formula; symmetry; system; lab value; functional; remark; volume [Å^3/atom]
SrMgAl3; No. 119; -; -; SevenNet-0 (machine-learned potential); -; 23.8
MgSnBr6; No. 148; +1.5% (0001) biaxial strain; -; DFT-LDA; -; 27.0
Ba2Sc2O5; No. 123; pressurized to 9 GPa; -; CHGNet 0.3.0 (machine-learned potential); -; 15.1
ordered HgSi0.5Ge0.5P2; No. 82; -; -; OFR2; -; 21.6
TaCo2P2; P-3m1; -; -; r2SCAN+rVV10; -; 12.9
Nb3Ge2Sn; No. 156; -; -; PET-OMat-S (machine-learned potential); -; 22.0
Ag3CuCl4; I-42m; +2.4% biaxial strain in the (100) plane; -; GFN1-xTB (tight binding); -; 25.7
ordered In0.5Ga0.5P0.25As0.75; No. 156; pressurized to 2 GPa; -; r2SCAN meta-GGA; -; 24.2
ordered Si0.375Ge0.625; No. 25; -; -; DFT (PBEsol); -; 21.6
Al3NAs2; I-4m2; -; -; PET-MAD-S 1.6+D3(BJ) (machine-learned potential); -; 17.6
c-boron nitride; -; +2.4% (110) biaxial strain; unstrained BN (F-43m): volume 5.91 Å³/atom (diffraction); DFT (PBEsol); -; 6.1
AgAlSiS4; No. 82; -; -; r2SCAN meta-GGA; -; 21.4
rhodium; No. 229; -; Rh (Fm-3m): volume 13.75 Å³/atom (diffraction); MEAM (force field); -; 14.4
FrLiHgSe2; No. 119; -; -; r2SCAN meta-GGA; -; 29.6
Al2Sn4O11; No. 2; -; -; SCAN+rVV10; -; 12.4
ZrHfTiO; Immm; -; -; vdW-DF2; -; 17.0
tellurium dioxide; No. 43; -; TeO2 (P41212): volume 14.70 Å³/atom (diffraction); r2SCAN+rVV10; -; 15.3
GaAlNP; No. 156; -; -; optB88-vdW; -; 15.7
1T-silicon ditelluride; -; uniaxial strain ∥ [11-20]: +1%; -; BEEF-vdW; -; 29.4
ordered Ta2.5Nb1.5Au; No. 38; -; -; DFT (PBEsol); -; 17.4
Al2NP; No. 31; pressurized to 12 GPa; -; DFT (PBEsol); -; 13.3
Ge3P4; No. 227; -; -; rev-vdW-DF2; -; 19.9
tin disulfide; No. 140; -; -; r2SCAN+SOC; -; 22.6
mercury telluride; No. 136; +1.5% (001) biaxial strain; unstrained HgTe (F-43m): volume 33.70 Å³/atom (diffraction); SevenNet-0 (machine-learned potential); -; 39.6
ordered Si0.5Ge0.5; No. 69; pressurized to 1 GPa; -; Tersoff (force field); doubtful: it relaxed to a cell whose proportions differ from the given one's by over 8%; 22.3
AgTl2GaF6; No. 164; -; -; DFT (PBEsol); -; 18.5
NiCu2Al; No. 123; -; -; r2SCAN+rVV10; -; 11.5
LiBiSSe; No. 160; -; -; r2SCAN meta-GGA; -; 22.8
TaAuAl; P63/mmc; -; -; DFT (PBEsol); -; 16.3
LaHgHfAs3; P21/m; -; -; PET-OMat-S (machine-learned potential); -; 23.6
AgZnHgI5; No. 1; -; -; MACE-MPA-0+D3(BJ) (machine-learned potential); -; 38.0
ordered Mg0.4Zn0.6S0.2Te0.8; No. 160; -; -; DFT (PBEsol); -; 28.1